Simulation summary

Task: estimate the GW (G₀W₀@PBE) result for Ge2SSe (space group P21/m, #11) (+1.2% biaxial strain in the (001) plane).
Answer: computed E_gap 1.47 eV
In experiments on unstrained Ge2SSe (alloy, Pnma), the band gap is 1.28 eV (optical absorption).

Q: What does DFT-PBEsol give for VGe3 (space group Pm-3n, #223) (+2.4% uniaxial strain along [111])?
A: The net spin moment is 0.38 μB per atom.

Q: What does PET-OMat-S+D3(BJ) (machine-learned potential) give for P2Se3 (space group R-3m)?
A: The Voigt–Reuss–Hill shear modulus is 20.81 GPa, the Hill Young's modulus E_H is 52.52 GPa, the elastic stiffness constant C11 is 96.17 GPa, the elastic stiffness constant C12 is 30.70 GPa, the elastic stiffness constant C13 is 18.68 GPa and the elastic stiffness constant C33 is 39.01 GPa.

Task: estimate the EAM (force field) result for L12 Co3Ta (space group Pm-3m, #221) (-1.5% biaxial strain in the (111) plane).
Answer: elastic strain energy 7.495 meV atom⁻¹ and half-trace of the in-plane stress tensor (compression negative) -6.684 GPa

Task: estimate the DFT-PBE result for rock-salt SnAs (space group Fm-3m).
Answer: ΔH_f -0.06 eV per atom

Q: What does DFT-PBEsol give for zirconium (space group Fm-3m, #225)?
A: The mean atomic volume is 22.3 Å³ per atom.
Experimentally, Zr (Im-3m) has a volume of 23.72 Å³/atom (diffraction).

Task: estimate the PBE+D3(BJ) result for MoTiSe4 (space group P-6m2, #187) (+1.5% shear strain between [0001] and [11-20]).
Answer: elastic strain energy 0.189 meV atom⁻¹ and shear stress component 0.196 GPa

Q: What does HSE03 give for SnMnLiO4 (space group Pmc21, #26) (spins ferromagnetic)?
A: The net spin moment is 0.57 μB per atom.

Q: What does MACE-MPA-0 (machine-learned potential) give for α-quartz silica (+1.5% uniaxial strain along [0001])?
A: The mean atomic volume is 13.5 Å³ per atom.
In the lab, unstrained SiO2 (P3221) shows a volume of 12.57 Å³/atom (diffraction).

Q: What does MACE-MPA-0 (machine-learned potential) give for niobium dioxide (space group Fm-3m, #225) (at 6 GPa)?
A: The mean atomic volume is 10.5 Å³ per atom.
As measured, NbO2 (I41/a) at ambient pressure has a volume of 11.68 Å³/atom (diffraction).

Q: What does LAK give for ZnInGaTe4 (space group C2) (-3% biaxial strain in the (001) plane)?
A: The hole eff. mass (directional harmonic avg.) is 0.246 m_0.

Q: What does PBE+D3(BJ) give for B2NP (space group Pmm2, #25)?
A: The cell parameter a is 2.825 angstrom, the cell length b is 6.738 angstrom, the lattice constant c is 5.032 angstrom, the density is 2.309 g/cc, the mean nearest-neighbor separation is 1.557 angstrom and the shortest center-to-vertex distance in the B coordination polyhedron is 1.450 angstrom.

Q: What does DFT-r2SCAN give for TiZrSi2 (space group Pmc21, #26) (-1% uniaxial strain along [001])?
A: The electronic density of states near the Fermi level (within about 0.2 eV) is 0.266 states/eV per atom, the elastic strain energy is 0.964 meV atom⁻¹ and the uniaxial stress (tension positive) is -1.839 GPa.

Q: What does DFT-PBE give for Al3CuCoRu (space group Amm2, #38) (+2.4% uniaxial strain along [100], other dimensions held)?
A: The mean nearest-neighbor separation is 2.546 angstrom, the shortest center-to-vertex distance in the Cu coordination polyhedron is 2.578 angstrom and the longest Cu–neighbour distance in the first coordination sphere is 3.079 angstrom.

Q: What does SCAN give for fcc palladium?
A: The mean atomic volume is 14.8 Å³ per atom.
Measurements on it find a volume of 14.75 Å³/atom (diffraction).

Q: What does DFT-PBEsol give for TiPbO2Te (space group P4/mmm, #123)?
A: The mean atomic volume is 18.1 Å³ per atom.